{"formula": "MnGe4S5", "sg": "I4, No. 79", "xc": "HISS", "remark": "not the ground state", "average volume per atom [Å³/atom]": 21}
{"formula": "Pt8Al intermetallic", "sg": "I4/mmm, No. 139", "case": "uniaxial strain ε = -3% along [001]", "xc": "vdW-DF-C09", "average volume per atom [Å³/atom]": 15}
{"formula": "Rb2ZnSnTe4", "sg": "I-42m", "case": "-1.5% uniaxial strain along [001]", "xc": "HSE06", "average volume per atom [Å³/atom]": 36}
{"formula": "Zr2VFe3 intermetallic", "sg": "R-3m, No. 166", "case": "120° magnetically ordered state", "xc": "BLYP", "magnetic moment per atom [μB per atom]": 0.0}
{"formula": "LaRu2Zn2C (lanthanum ruthenium zinc carbide)", "sg": "P4/mmm, No. 123", "xc": "r²SCAN", "average volume per atom [Å³/atom]": 16}
{"formula": "BiP", "sg": "P21/m", "case": "at 0.5 GPa", "xc": "HSE06", "DOS within ~0.2 eV of E_F [states/eV per atom]": 0.306, "average electron speed at the Fermi level [10⁵ m/s]": 10.25}
{"formula": "YZnPTe", "sg": "R-3m, No. 166", "xc": "r2SCAN+D3(BJ)", "cell parameter a [angstrom]": 4.105, "lattice constant c [angstrom]": 41.13, "theoretical density [g/cc]": 5.193, "⟨d_NN⟩ [angstrom]": 2.699}
{"formula": "Zr3In2S6 (zirconium indium sulfide)", "sg": "C2/m, No. 12", "case": "(010) biaxial strain, ε_∥ = -2.25%, ε_⊥ = 0", "xc": "PET-OMAD-S (machine-learned potential)", "total energy per atom referenced to zero strain [meV per atom]": 7.900, "mean biaxial stress (tension positive) [GPa]": -2.614}
{"formula": "HfNiGa intermetallic", "sg": "P-62m, No. 189", "xc": "PBEsol", "DOS within ~0.2 eV of E_F [states/eV per atom]": 0.323}
{"formula": "LaAuZnBi2 intermetallic", "sg": "P3m1, No. 156", "xc": "MS1", "remark": "doubtful: it includes the strain energy of another functional's geometry", "E_form [eV per atom]": -0.5}
{"formula": "CH3SiNO", "sg": "Pnma, No. 62", "xc": "r2SCAN+D3(BJ)", "remark": "without LO-TO splitting", "ω_max(Γ) [cm^-1]": 2369}
{"formula": "Co2Pt7 intermetallic", "sg": "P-31m, No. 162", "xc": "r²SCAN", "remark": "doubtful: it includes the strain energy of another functional's geometry", "E_form [eV per atom]": -0.1}
{"formula": "AgSnSb (silver tin antimonide)", "sg": "P3m1, No. 156", "case": "+0.5% biaxial strain parallel to (0001)", "xc": "r²SCAN", "relative change in the (0001) interplanar spacing [%]": -0.746}
{"formula": "CaC2-III", "xc": "PBEsol", "average volume per atom [Å³/atom]": 16, "experiment": "CaC2 (P-1): volume 16.32 Å³/atom (diffraction)"}
{"formula": "chalcopyrite CuAlS2", "case": "-0.5% biaxial strain parallel to (001)", "xc": "WC", "computed direct band gap [eV]": 2.050, "experiment": "unstrained CuAlS2 (chalcopyrite, I-42d): band gap 3.5 eV (298 K)"}
{"formula": "CoB2O4", "sg": "C2/c", "case": "spins up-up-down-down", "xc": "HSE06", "maximum site-projected spin moment [Bohr magnetons]": 2.716}
{"formula": "Ba2AgIn4Al3", "sg": "P-4m2", "xc": "r²SCAN", "E_form [eV per atom]": -0.4}
{"formula": "Fe3N", "sg": "P6322", "case": "spins parallel", "xc": "WC", "computed energy gap [eV]": 0.0}
{"formula": "TaMo6 intermetallic", "sg": "R-3m, No. 166", "xc": "HISS", "computed energy gap [eV]": 0.0}
{"formula": "HfSn2S6 (hafnium tin sulfide)", "case": "freestanding sheet", "xc": "PBEsol", "VBM depth below vacuum [eV]": 6.6}
{"formula": "Sn3Si", "sg": "Imm2", "xc": "OFR2", "computed energy gap [eV]": 0.0}
{"formula": "Hf4NbS8Te2", "sg": "P3m1, No. 156", "case": "ε = +2% along [11-20], all other strain components zero", "xc": "PBEsol+DMFT", "highest long-lived on-site d-electron moment in the paramagnetic (PM) phase [Bohr magnetons]": 0.314, "largest instantaneous d-shell magnetic moment [Bohr magnetons]": 1.755, "m*/m_band": 1.182}
{"formula": "SrAg2S2", "sg": "I4/mmm", "xc": "HSE06", "computed energy gap [eV]": 1.6}
{"formula": "Au4AgGa intermetallic", "sg": "Cmmm, No. 65", "xc": "HSE06", "average volume per atom [Å³/atom]": 17}
{"formula": "SC16 AlAs", "xc": "PET-OMat-S (machine-learned potential)", "Hill shear modulus [GPa]": 37.02, "Young's modulus (Voigt–Reuss–Hill average) [GPa]": 93.13, "C11 [GPa]": 113.1, "C12 [GPa]": 39.62, "C44 [GPa]": 37.21, "Poisson's ratio (Voigt–Reuss–Hill average)": 0.258, "experiment": "AlAs (F-43m): shear modulus 44 GPa, Young's modulus 116 GPa; AlAs (zincblende, F-43m): Poisson's ratio 0.3"}
{"formula": "rock-salt SnTe", "sg": "Fm-3m", "case": "-1.6% uniaxial strain along [001]", "xc": "HSE12", "computed energy gap [eV]": 0.2, "experiment": "unstrained SnTe (Fm-3m): band gap 0.18 eV"}
{"formula": "CuPdAu7 intermetallic", "sg": "P-31m, No. 162", "xc": "AM05", "remark": "doubtful: it includes the strain energy of another functional's geometry", "E − E(P312 ordering) [meV per atom]": 8.108}
{"formula": "GaAlAsSb", "sg": "P3m1, No. 156", "xc": "r²SCAN", "bulk modulus [GPa]": 61}
{"formula": "Cr3HfCN3", "sg": "P4/mmm", "xc": "HSE06", "lowest zone-centre optic mode frequency (negative when imaginary) [cm^-1]": 152.1}
{"formula": "Cd2Zn4S5Te", "sg": "P3, No. 143", "case": "-3% biaxial strain parallel to (0001)", "xc": "PBEsol", "computed direct band gap [eV]": 1.445}
{"formula": "V2Mn3CoGa2 intermetallic", "sg": "R3m, No. 160", "xc": "r²SCAN", "remark": "doubtful", "E_form [eV per atom]": -0.3}
{"formula": "PtAg2CuSn2 intermetallic", "sg": "Immm, No. 71", "xc": "r²SCAN", "DOS within ~0.2 eV of E_F [states/eV per atom]": 0.342}